| Compound | Symmetry | Method | Remark | Highest-frequency Γ mode without LO–TO splitting [1/cm] | expt. |
|---|---|---|---|---|---|
| MgMnGe2O6 | #146 | r2SCAN+U | without LO-TO splitting | 705 | - |
| tetragonal Zn2TiO4 | - | HSE06 | without LO-TO splitting | 728 | Zn2TiO4 (alloy, Fd-3m): highest zone-centre phonon 721 cm⁻¹ (295 K, polarized Raman) |